Calculated properties

| Compound | Symmetry | Case | Theory | Remark | Result | lab value |
|---|---|---|---|---|---|---|
| Ag5PdAl | P1 | - | DFT (r2SCAN) | - | mean atomic volume 16.5 Å^3/atom | - |
| tetragonal CoGdGe<sub>3</sub> | I4mm | - | DFT-PBEsol | - | density of electronic states g(E) within roughly 0.2 eV on either side of the Fermi level 0.388 states/eV per atom; spin polarization near E<sub>F</sub> -15.62 %; Hill shear modulus 55.23 GPa; Hill-averaged Young's modulus 141.9 GPa; second-order elastic constant C<sub>11</sub> 192.7 GPa; second-order elastic constant C<sub>12</sub> 65.18 GPa | - |
| rhombohedral VHf<sub>2</sub>S<sub>6</sub> | R-3 | - | PBEsol+SOC | - | net magnetization 0.11 Bohr magnetons per atom | - |
| tetragonal GaAgTe<sub>2</sub> | I-42d | at 2 GPa | hybrid DFT (HSE06) | - | length of lattice vector a 6.292 Å; c 11.97 Å; crystal density 6.068 g cm⁻³; mean nearest-neighbor separation 2.647 Å; shortest center-to-vertex distance in the Ag coordination polyhedron 2.754 Å; distance from Ag to its farthest first-shell neighbor 2.754 Å | GaAgTe2 (chalcopyrite, I-42d) at ambient pressure: a = 6.283, c = 11.94 Å, density 6.05 g/cm³ (X-ray) |
| trigonal HgSiS | P3m1 | - | r²SCAN+rVV10 | - | second-order elastic constant C<sub>33</sub> 31.35 GPa; second-order elastic constant C<sub>44</sub> 1.20 GPa; Poisson's ratio (Hill) 0.336 | - |
| Ta3W3Mo2 | Cmm2 | - | EAM (force field) | - | minimum optical phonon frequency ω<sub>min</sub> at the Γ point (imaginary modes negative) 40.72 cm^-1 | - |
| hexagonal RuZrP | - | (11-20) in-plane biaxial strain of -0.5% | PET-OMAD-S (machine-learned potential) | - | mean atomic volume 14.8 Å^3/atom | - |
| tetragonal Tl<sub>2</sub>SeCl<sub>4</sub>Br<sub>2</sub> | I4/mmm | - | SCAN | - | harmonic mean of the directional hole effective masses 2.866 m_0 | - |
| monoclinic PbMg<sub>3</sub>SrN<sub>4</sub> | Cm | uniaxially strained by +3% along [001] | hybrid DFT (HSE06) | - | calculated E<sub>g</sub> 1.37 eV | - |
| tetragonal AuGdMg<sub>2</sub> | I4/mmm | - | hybrid DFT (HSE06) | - | E<sub>f</sub> -0.31 eV per atom | - |
| tetragonal InRh<sub>2</sub>Nb<sub>2</sub> | I4/mmm | - | DFT (LDA) | - | density of electronic states g(E) within roughly 0.2 eV on either side of the Fermi level 0.937 states/eV per atom | - |
| tetragonal Cu<sub>3</sub>Pt<sub>2</sub> | I4/mmm | - | HSEsol | without LO-TO splitting | highest optical phonon frequency at Γ 246 cm^-1 | - |
| triclinic C<sub>10</sub>H<sub>14</sub>N<sub>4</sub>NiO<sub>10</sub> | P-1 | - | vdW-DF-cx | - | maximum spin magnetic moment on a single atom 1.553 μ_B | - |
| orthorhombic Bi<sub>2</sub>NaLiTe<sub>4</sub> | Imma | Imma-type order, 46% pairs of dissimilar atoms | SevenNet-l3i5 (machine-learned potential) | - | E<sub>f</sub> -0.53 eV per atom | - |
| monoclinic CrCa<sub>2</sub>SbO<sub>6</sub> | C2/m | moments aligned ↑↑↓ | optB86b-vdW+U | - | maximum spin magnetic moment on a single atom 2.879 μ_B; total energy with respect to the solution started from parallel spins 5.030 meV per Cr atom | CrCa2SbO6 (P21/c): ordered moment 2.564 μB (for Cr, 2 K, neutron powder diffraction) |
| orthorhombic Ag<sub>5</sub>Pt<sub>3</sub> | Cmmm | - | DFT (r2SCAN) | - | density of electronic states g(E) within roughly 0.2 eV on either side of the Fermi level 0.424 states/eV per atom | - |
| SrZn7O8 | P3m1 | - | DFT-PBEsol | - | E<sub>f</sub> -1.60 eV per atom | - |
| trigonal Cu<sub>8</sub>Ag | P-31m | uniaxially strained by -0.5% along [1-100] | DFT-PBEsol | - | calculated E<sub>g</sub> 0.00 eV | - |
| tetragonal ReRb<sub>2</sub>CsO<sub>4</sub> | P-42<sub>1</sub>m | - | DFT-PBEsol | - | crystal density 5.322 g cm⁻³; mean nearest-neighbor separation 2.210 Å; length of lattice vector a 6.469 Å; c 8.261 Å | - |
| Ti2Ta2CoAl7 | Imm2 | - | PET-OMat-S (machine-learned potential) | - | mean atomic volume 15.5 Å^3/atom | - |
| tetragonal PtDySb | I-4m2 | uniaxially strained by +1% along [001] | rMS-RPBEl | - | density of electronic states g(E) within roughly 0.4 eV on either side of the Fermi level 1.346 states/eV per atom; maximum spin magnetic moment on a single atom 4.645 μ_B | - |
| hexagonal Ti | P6/mmm | - | HSEsol | - | mean atomic volume 16.5 Å^3/atom | Ti (P63/mmc): volume 17.66 Å³/atom (diffraction) |
| orthorhombic Ni<sub>2</sub>PdRuB<sub>2</sub> | Fmm2 | (010) in-plane biaxial strain of -2.4% | hybrid DFT (HSE06) | doubtful: the average over energy may be far from the value at the Fermi level itself, and can even change the other way | density of electronic states g(E) within roughly 0.2 eV on either side of the Fermi level 0.262 states/eV per atom | - |
| trigonal ordered HfS<sub>1.25</sub>Te<sub>0.75</sub> | P3m1 | - | r²SCAN+D3(BJ) | - | mean atomic volume 25.3 Å^3/atom | - |
| trigonal Nb<sub>2</sub>SrBa<sub>3</sub>O<sub>9</sub> | P-3m1 | uniaxially strained by +2.4% along [11-20] | hybrid DFT (HSE06) | - | calculated lowest direct bandgap 4.418 eV | - |
| monoclinic RuTl<sub>2</sub>Cl<sub>2</sub>Br<sub>4</sub> | C2/m | (010) in-plane biaxial strain of -2.25% | SOGGA | - | net magnetization 0.22 Bohr magnetons per atom | - |
| orthorhombic PdNi | Pmma | at 9 GPa | TM | - | density of electronic states g(E) within roughly 0.4 eV on either side of the Fermi level 1.403 states/eV per atom; spin polarization near E<sub>F</sub> -65.56 %; maximum spin magnetic moment on a single atom 0.786 μ_B | - |
| tetragonal Ga<sub>8</sub>CoLa<sub>2</sub> | P4/mmm | - | DFT (r2SCAN) | - | mean atomic volume 19.7 Å^3/atom | - |
| monoclinic Ni<sub>2</sub>Pt<sub>3</sub>Fe<sub>4</sub> | C2/m | - | PBEsol+DMFT | - | largest paramagnetic-state d-shell local moment at long times 2.407 μ_B; largest instantaneous d-electron local moment 2.706 μ_B | - |
| monoclinic BeP<sub>2</sub> | P2<sub>1</sub>/c | at 5 GPa | mBJ | doubtful | electron effective mass m* 0.48 m_0 | - |
| triclinic C<sub>24</sub>H<sub>15</sub>F<sub>6</sub>O<sub>8</sub>PSe<sub>8</sub> | P-1 | - | r²SCAN+D3(BJ) | doubtful: the gap is so narrow that the bands may be crossed or inverted | calculated lowest direct bandgap 0.075 eV | - |
| HgBe2SeTe2 | C222 | - | DFT-PBEsol | - | calculated E<sub>g</sub> 0.00 eV | - |